compound  symmetry  case  lab value  functional  remark  result
hexagonal gadolinium(III) oxide  P3̄m1  +1.6% equibiaxial strain in (112̄0)  -  TASK  -  largest local spin magnetic moment μ_spin 6.747 μ_B
K₂SnCl₄I₂  I4/mmm  -  -  r2SCAN  -  calculated Eg^dir 1.789 eV
Y6CoBiSb  P-6  +3% biaxial strain in the (10-10) plane  -  r2SCAN  doubtful: the average over energy may be far from the value at the Fermi level itself, and can even change the other way  density of electronic states g(E) within roughly 0.2 eV on either side of the Fermi level 1.205 states/eV per atom
C₈H₁₈N₂O₄  C2/m  -  volume = 8.38 Å³/atom (298 K, diffraction)  r²SCAN+rVV10  -  volume per atom 7.9 Å³ per atom
Ca₂AuO₂Cl  R3̄m  (0001) plane strained biaxially by +2%, remaining dimensions unchanged  -  PBEsol  doubtful  hole effective mass (harmonic mean over directions) 6.848 m_0
Sr₂UMgO₆  Fm3̄m  -  -  HSE06  -  volume per atom 13.8 Å³ per atom
Hf₃PtS₇Se  P3m1  -  -  DSH  -  calculated Eg^dir 2.130 eV
K₂MgBr₂Cl₂  I4/mmm  -  -  HSE06  -  calculated Eg 5.57 eV
W₃BC₃  Imm2  using the V₃BC₃ cell parameters  -  BEEF-vdW  -  density of electronic states g(E) within roughly 0.2 eV on either side of the Fermi level 0.436 states/eV per atom
Rb₂NaP  P6₃/mmc  -  -  r2SCAN  -  incompressibility 16 GPa
LiLu₂NbO₆  P2₁/c  +1.6% equibiaxial strain in (010)  -  HSE06  -  volume per atom 12.0 Å³ per atom
CdMg7S5Se3  P3m1  -  -  SevenNet-0 (machine-learned potential)  -  formation energy -1.25 eV atom⁻¹
In2AlN2As  Cm  -  -  PET-MAD-S 1.6 (machine-learned potential)  -  incompressibility 112 GPa
rutile (titanium(IV) oxide)  -  -  formation enthalpy = -943.9 kJ/mol (298 K, CODATA review of thermochemical data)  PBEsol  -  formation energy -3.09 eV atom⁻¹
Cu₂MgCl₄  Aem2  pressure: 0.5 GPa  -  PBEsol  -  volume per atom 21.1 Å³ per atom
BaGa2In2O7  R32  -  -  HSE06+BSE  -  binding energy of the first direct exciton 0.752 eV
FePd₃  Pmmn  ↑↑↓↓  FePd3 (Cu3Au type, Pm-3m): ordered moment = 2.86 μB (for Fe)  PBEsol  -  largest local spin magnetic moment μ_spin 3.204 μ_B; energy difference E − E(ferromagnetic start) 95.34 meV per Fe atom; density of electronic states g(E) within roughly 0.4 eV on either side of the Fermi level 0.988 states/eV per atom
MoIrCuAl₅  P3m1  -  -  TM  -  density of electronic states g(E) within roughly 0.2 eV on either side of the Fermi level 0.577 states/eV per atom
NaTaO₂  P6₃/mmc  -  -  HSE06  -  formation energy -2.33 eV atom⁻¹
K₂PbBr₄  C2/m  -  -  HSE06  -  ρ 3.851 g cm⁻³; average nearest-neighbor distance ⟨dNN⟩ 3.129 Å; length of lattice vector a 15.05 Å; unit-cell parameter b 4.384 Å; cell length c 9.284 Å; lattice parameter β (conventional cell) 121.6 degrees
WMoSSe3  Pm  +1.6% uniaxial strain along [010]  -  LDA  -  calculated Eg 0.78 eV
HfAlGe  Cmcm  -  -  PBEsol  -  calculated Eg 0.00 eV
CBrN  Pmmn  +0.8% equibiaxial strain in (010)  -  rVV10  -  elastic strain energy 0.382 meV atom⁻¹; half-trace of the in-plane stress tensor (compression negative) 0.347 GPa
LuScH4F2  I4/mmm  on the lattice of LuAlH4F2  -  HSE12s  -  calculated Eg 3.51 eV
lead(IV) fluoride  C2/c  -  PbF4 (I4/mmm): volume = 14.48 Å³/atom (diffraction)  PET-OMAD-S+D3(BJ) (machine-learned potential)  -  volume per atom 12.7 Å³ per atom
ScNi₂Si₃  I4/mmm  -  -  r2SCAN  -  density of electronic states g(E) within roughly 0.4 eV on either side of the Fermi level 0.449 states/eV per atom
InS  Pnnm  +4.5% shear strain between [010] and [001]  unstrained InS (orthorhombic, Pnnm): electron mass = 0.4 m_e  BLYP  -  effective mass of electrons 0.34 m_0
Ir₇Sn  Fm3̄m  using the Ir₇Al cell parameters  -  r2SCAN  -  average nearest-neighbor distance ⟨dNN⟩ 2.716 Å; avg. NN distance at the Sn site (12 neighbors) 2.716 Å
4H-zinc(II) sulfide  P6₃mc  -  band gap = 3.85 eV (4H)  HSE06  -  calculated Eg^dir 3.324 eV
Pt2Ni3  I4/mmm  -  -  PBEsol  -  volume per atom 12.4 Å³ per atom
BaNi₄O₈  R3̄m  -  -  PBEsol+SOC  -  total magnetic moment per atom 0.15 Bohr magnetons per atom
C2H6Cd  P21/c  -  -  rVV10  -  effective mass of electrons 0.89 m_0